First-principles data

Task: estimate the PBE result for Ta3CoB6 in Amm2.
Answer: net magnetization 0.00 μB per atom

Task: estimate the r²SCAN+rVV10 result for Gd2SbO4Cl in I4/mmm.
Answer: formation energy from the elements -2.93 eV per atom

Q: What does HSE06 give for RbAg2VS4 in I-42m?
A: The theoretical direct gap E_g^dir is 0.57 eV.

Q: What does HSE06 give for CsReCl4 in C2/c?
A: The theoretical direct gap E_g^dir is 3.01 eV.

Q: What does r²SCAN give for URuB in Pnma?
A: The ρ_calc is 13.20 g/cm3, the formation energy with respect to competing phases is 191 meV atom⁻¹, the E_coh per atom is 6.28 eV per atom and the electronic DOS g(E_F) is 0.64 per eV per atom.

Task: estimate the HSE06 result for NbI2Br2 in Immm.
Answer: theoretical direct gap E_g^dir 1.74 eV

Q: What does r²SCAN+D4 give for C6H2O4Cl2 in P21/c?
A: The ρ_calc is 2.03 g/cm3 and the formation energy with respect to competing phases is 258 meV atom⁻¹.

Q: What does PBE give for Sr2NpPd6 in P-3m1?
A: The maximum local moment m_max is 3.76 Bohr magnetons, the magnetization is 0.00 T, the unsigned degree of spin polarisation at E_F is 0.0 % and the energetic preference for ferromagnetism over the lowest-lying alternative ordering is -3 meV per magnetic atom.

Task: estimate the r²SCAN+rVV10 result for Fe2Ga5Cl9 in I4mm.
Answer: maximum local moment m_max 3.32 Bohr magnetons, magnetization 0.00 T and energetic preference for ferromagnetism over the lowest-lying alternative ordering -4 meV per magnetic atom

Q: What does r²SCAN give for ScW2Rh in P4mm?
A: The volume per atom is 16.4 Å^3/atom.

Task: estimate the HSE06+D3 result for matlockite-type strontium chloride fluoride.
Answer: formation energy from the elements -3.58 eV per atom

Q: What does HSE06 give for LaHCl2 in P63/mmc?
A: The volume per atom is 25.6 Å^3/atom.

Task: estimate the r²SCAN+rVV10 result for BiCuI4 in Imma.
Answer: weight loss as iodine in the first decomposition step 16.3 %

Q: What does r²SCAN give for LiV3O6 in P-1?
A: The net magnetization is 0.40 μB per atom.

Q: What does r²SCAN give for ordered Sr0.5Ca0.5F2 in R-3m?
A: The ρ_calc is 3.81 g/cm3, the formation energy with respect to competing phases is 13 meV atom⁻¹ and the E_coh per atom is 5.46 eV per atom.

Task: estimate the HSE06 result for K2CrO3 in Cmc2_1.
Answer: theoretical band gap 2.85 eV

Task: estimate the HSE06 with spin-orbit coupling result for LuSBr in Pmmn.
Answer: ΔE_g (smallest vertical gap minus band gap, HSE06 with SOC) 0.00 eV and E_g(HSE06) − E_g(HSE06+SOC) 0.10 eV

Task: estimate the r²SCAN result for lithium magnesium germanate (Li2MgGeO4) in I-4m2.
Answer: bulk modulus K 132 GPa

Task: estimate the r²SCAN result for MnTiN2 in I4_1/amd.
Answer: formation energy from the elements -1.24 eV per atom

Q: What does r²SCAN+U give for Ti2F7 in I4/mmm?
A: The volume per atom is 13.3 Å^3/atom.

Task: estimate the r²SCAN+rVV10 result for manganese(III) bromide (MnBr3) in R-3c.
Answer: ρ_calc 4.79 g/cm3, formation energy with respect to competing phases 78 meV atom⁻¹, E_coh per atom 2.84 eV per atom and electronic DOS g(E_F) 0.29 per eV per atom

Task: estimate the PBEsol result for La4C2Cl5 in Immm.
Answer: net magnetization 0.00 μB per atom

Task: estimate the r²SCAN result for GdMo6Se8 in R-3.
Answer: volume per atom 20.7 Å^3/atom

Task: estimate the r²SCAN+rVV10 result for manganese monoselenide (MnSe) in P4/nmm.
Answer: ρ_calc 4.80 g/cm3, formation energy with respect to competing phases 54 meV atom⁻¹ and E_coh per atom 3.96 eV per atom
As measured, MnSe (Fm-3m) has a density of 5.55 g/cm³ (288 K). As measured, MnSe (α, Fm-3m) has a cohesive energy of 697.9 kJ/mol (0 K, mass spectrometry).

Q: What does r²SCAN+rVV10 give for Rb2CdF4 in I4/mmm?
A: The volume per atom is 18.9 Å^3/atom.

Q: What does PBE give for CsAl2I7 in Fdd2?
A: The formation energy from the elements is -0.90 eV per atom.

Q: What does r²SCAN+U+rVV10 give for CsMnTiBr6 in P312?
A: The theoretical direct gap E_g^dir is 1.67 eV.

Q: What does r²SCAN give for Ba2Sr2Cu2Fe2O9 in P4/mmm?
A: The volume per atom is 13.8 Å^3/atom.

Task: estimate the PBE result for BeCN2 in I-4m2.
Answer: volume per atom 9.7 Å^3/atom

Q: What does r²SCAN+U give for SrFe2O4 in I-4?
A: The net magnetization is 0.00 μB per atom.

Task: estimate the PBE result for ilmenite-type nickel titanium trioxide.
Answer: ρ_calc 5.02 g/cm3, formation energy with respect to competing phases 92 meV atom⁻¹ and E_coh per atom 5.96 eV per atom
In experiments on it, the density is 5 g/cm³ (hexagonal, 298 K).

Task: estimate the r²SCAN+U result for chromous fluoride (CrF2) in Immm.
Answer: volume per atom 12.7 Å^3/atom
In experiments on CrF2 (P21/c), the volume is 12.96 Å³/atom (diffraction).